crystal	space group	system	functional	remark	result	experimental value
Pr6IrO12	R-3	(0001) surface	r2SCAN meta-GGA	4f levels left out	ionization energy 5.29 eV	-
Ti$_{3}$Fe	Immm, #71	-	r2SCAN meta-GGA	-	enthalpy of formation -0.08 eV atom⁻¹	-
CuZn$_{2}$TeO$_{6}$	Ibca, #73	-	r²SCAN+U	-	mass density 6.28 g/cm^3; signed distance to the hull of all other phases (positive above) 27 meV/atom	-
MgZr$_{2}$O$_{5}$	Cmcm, #63	-	r2SCAN meta-GGA	the crystal is unstable	energy released on reaction with ice 0.71 eV per molecule	-
Zn4Se3S	I-42m	temperature: 600, bands: hse06, doping: 19	Boltzmann transport at a constant relaxation time (r²SCAN's bands fitted to HSE06's, with spin-orbit coupling)	-	thermopower at 600 K for 10¹⁹ cm⁻³ hole doping within the constant scattering time approximation 412 μV K⁻¹; conductivity effective mass m*$_{c}$ for 10¹⁹ cm⁻³ p-type doping at 600 K 0.76 m_0; Fermi surface complexity factor at a hole concentration of 10¹⁹ cm⁻³ and 600 K 2.1; peak thermoelectric power factor (PF) for holes at 600 K with a constant relaxation time of 10 fs 27.2 μW/(cm K²); doping-optimized p-type power factor along the most favorable axis at 600 K for a 10 fs scattering time 27.4 μW/(cm K²); peak σS² along the most favourable axis relative to σS² along the least favourable axis at equal p-type doping (600 K) 1.0	-
chalcopyrite AgInS2	I-42d	-	r2SCAN meta-GGA	-	κ$_{ph}$,a (300 K, r2SCAN BTE) 0.94 W/(m·K); b-axis lattice thermal conductivity at 300 K from the Boltzmann transport equation with r2SCAN 0.94 W/(m·K); r2SCAN BTE lattice thermal conductivity along c at 300 K 1.00 W/(m·K); phonon MFP at 50% of cumulative κ$_{L}$ at 300 K from the Boltzmann transport equation with r2SCAN 20.6 nm; mean κ$_{lat}$ at 300 K with no phonon–isotope scattering (r2SCAN phonon BTE) 0.96 W/(m·K); Γ$_{4ph}$/Γ$_{total}$ of heat-carrying phonons at 300 K (r2SCAN, BTE) 37.7 %	-
Ho$_{2}$HgPb$_{3}$	Cmmm, #65	-	r2SCAN meta-GGA	4f moments left out	net magnetization 0.00 μB per atom	-
L10 MnGa	P4/mmm, #123	-	r2SCAN meta-GGA	-	mass density 7.33 g/cm^3; signed distance to the hull of all other phases (positive above) -50 meV/atom; cohesive energy (E$_{coh}$) 3.27 eV atom⁻¹; density of states at the Fermi level 0.33 per eV per atom	-
Heusler Ni$_{2}$HfAl (110) surface	Fm-3m, #225	non-spin-polarized	r2SCAN meta-GGA	-	work function φ 4.10 eV	-
BaTi$_{2}$O$_{5}$ (barium dititanate)	C2, #5	(010) surface	r2SCAN meta-GGA	-	surface formation energy 0.94 J m-2	-
Cs$_{3}$AuGe$_{4}$	Pmmn, #59	temperature: 300	Boltzmann equation in the hybrid HSE06	-	direction-averaged lattice thermal conductivity κ$_{lat}$ at 300 K from the HSE06 phonon BTE 0.36 W/(m·K); phonon thermal conductivity κ$_{ph}$ in the direction where it is lowest, from the Boltzmann equation with HSE06 at 300 K 0.24 W/(m·K); κ$_{L}$,max/κ$_{L}$,min at 300 K (HSE06, BTE) 2.26; average fractional linewidth Γ/ω at T = 300 K from the HSE06 phonon BTE 6.84 %; ratio of coherences' conductivity κ$_{C}$ to total lattice thermal conductivity at 300 K (Boltzmann equation, HSE06) 21.33 %	-
Ba$_{2}$CuGe$_{2}$O$_{7}$	P-42$_{1}$m, #113	-	r²SCAN+U	without LO-TO splitting	highest optical phonon frequency at Γ 827 1/cm	highest zone-centre phonon 844 cm⁻¹ (single crystal, 7 K, polarized infrared reflectivity)
MnFeGa2	P4/mmm	-	r2SCAN meta-GGA	-	inverse absorption coefficient α⁻¹ at 30.4 nm from time-dependent density functional theory 25.8 nm; inverse absorption coefficient α⁻¹ at 58.4 nm from time-dependent density functional theory 15.5 nm; TD-DFT reflectivity R at λ = 30.4 nm 0.31 %; TD-DFT reflectivity R at λ = 58.4 nm 5.5 %	-
CaBe2Ge2-type SmNi2As2	-	(103) surface plane, ISPIN = 1	r2SCAN meta-GGA	-	work function φ 4.13 eV	-
MgZrO$_{3}$ (magnesium zirconate)	R3c, #161	-	HSE06 hybrid DFT	-	HSE06 BTE lattice thermal conductivity κ$_{L}$ in the best-conducting direction at 300 K 11.12 W/(m·K)	-
CaSn$_{5}$O$_{11}$	Cmcm, #63	-	r2SCAN meta-GGA	-	shear modulus 59 GPa; Young's modulus E 158 GPa	-